Calculated properties

compound  system  theory  volume [Å³/atom]  measured
GaN  -1% uniaxial deformation along [11-20]  GFN1-xTB (tight binding)  12.9  unstrained GaN (P63mc): volume 11.52 Å³/atom (diffraction)